DFT results

Crystal  Symmetry  Case  Method  Remark  Result  experiment
tetragonal ZrTi2N3  I4/mmm, No. 139  -  GGA-PBEsol  -  electronic density of states near the Fermi level (within about 0.4 eV) 0.395 states/eV per atom  -
half-Heusler ScPdSb  -  -  GGA-PBEsol  -  volume per atom 20.8 Å³ per atom  -
BaSrF4  R-3m  -  WC  -  theoretical bandgap 6.54 eV  -
3C-carborundum  -  -  GGA-PBEsol  -  birefringence Δn (ne − no) 0.000  SiC (6-layer polytype, P63mc): size of the birefringence 0.043 (at 589 nm, Thibault's sodium-light value)
trigonal niobium digermanide (NbGe2)  P3_212, No. 153  -  r²SCAN  doubtful: the average over energy may be far from the value at the Fermi level itself, and can even change the other way  electronic density of states near the Fermi level (within about 0.4 eV) 0.341 states/eV per atom  -
rhombohedral Ba2PCl  R-3m, No. 166  (11-20)-oriented surface, 9.1-Å-thick slab  GGA-PBEsol  doubtful: it includes the strain energy of another functional's geometry  surface formation energy 0.61 J m⁻²  -
C49 TiSi2  Cmcm  (001) surface, 7.1 Å film  LDA  -  vacuum work function 4.64 eV  TiSi2 (Fddd): work function 3.95 eV
GaAl2  Immm  (001) surface, 4.3 Å film  GGA-PBE  -  surface formation energy 0.91 J m⁻²  -
trigonal ZrVN2  P-3m1, No. 164  tantalum replacing zirconium, at a (0001) biaxial strain of -4.5% (ordered structure's axes), site fraction 1/9  r²SCAN  -  electronic density of states near the Fermi level (within about 0.4 eV) 0.501 states/eV per atom  -
tetragonal ordered Hf0.75Ti0.25O2  I-42m, No. 121  neutral oxygen vacancy (3-fold site), supercell size: 24 atoms, reference: pure elements  GGA-PBE  -  E_f 5.95 eV  -
orthorhombic platinum monosilicide  Pnma, No. 62  (010)-oriented surface, 7.3-Å-thick slab  PET-OMat-S (machine-learned potential)  -  surface formation energy 1.40 J m⁻²  -
tetragonal ZrCuSiAs  P4/nmm, No. 129  (100)-oriented surface, 5.5-Å-thick slab  RPBE  -  electronic density of states near the Fermi level (within about 0.2 eV) 0.600 states/eV per atom  -
orthorhombic Ta2Cr3NbC6  Pmmm, No. 47  -  GGA-PBEsol  -  ρ 9.458 g/cm³; ⟨dNN⟩ 2.141 Å; lattice parameter a 3.055 Å; unit-cell edge length b 4.282 Å; c-axis lattice parameter 9.165 Å; average bond length from Ta to its 6 closest atoms 2.153 Å  -
rock-salt rubidium bromide  -  (001)-oriented surface, 17.0-Å-thick slab  GGA-PBEsol  -  conduction band minimum below the vacuum level 1.63 eV  -
rhombohedral CuAl3  R-3m, No. 166  (010)-oriented surface, 8.4-Å-thick slab  GGA-PBEsol  doubtful  electronic density of states near the Fermi level (within about 0.2 eV) 0.352 states/eV per atom  -
rhombohedral ordered ZrNCl0.5Br0.5  R3m, No. 160  two-dimensional crystal, 2L  HSE  -  theoretical bandgap 2.50 eV  -
Cd4Se3Te  Cm  Sb substituting for Cd (site 1 of 4), 6.25% Sb  PBE+D3(BJ)  doubtful: the moment doesn't fit the electron count, so bands are partly filled on this k-mesh  theoretical largest gap near EF 0.428 eV; theoretical gap between the highest occupied and lowest unoccupied levels 0.000 eV  -
alpha-germanium(II) telluride  R3m, No. 160  (11-20)-oriented surface, 12.7-Å-thick slab  LDA  -  surface formation energy 0.44 J m⁻²  -
rhombohedral MoW2N3  R32, No. 155  neutral molybdenum vacancy, 24-atom supercell  GGA-PBE  -  electronic density of states near the Fermi level (within about 0.4 eV) 0.432 states/eV per atom  -
trigonal ReW2O9  P-3m1, No. 164  -  GGA-PBEsol  -  electronic density of states near the Fermi level (within about 0.4 eV) 0.139 states/eV per atom  -
InGa2Al3N6  P3m1  neutral In-on-Ga antisite (site 2 of 2), 36-atom cell  HSE06@PBE  -  theoretical largest gap near EF 2.209 eV; theoretical gap between the highest occupied and lowest unoccupied levels 2.209 eV  -
TaWMo2P4  Pmm2  B substituting for P (next to 2 Mo and 4 Ta), 6.25% B  GGA-PBEsol  -  electronic density of states near the Fermi level (within about 0.4 eV) 0.360 states/eV per atom  -
orthorhombic In2GaN3  Cmc2_1, No. 36  (100)-oriented surface, 15.6-Å-thick slab  LDA  -  VBM depth below vacuum 5.44 eV  -
tetragonal Na4H3F  P4/mmm, No. 123  (110)-oriented surface, 4.7-Å-thick slab  PBEsol+D3(BJ)  -  VBM depth below vacuum 4.20 eV  -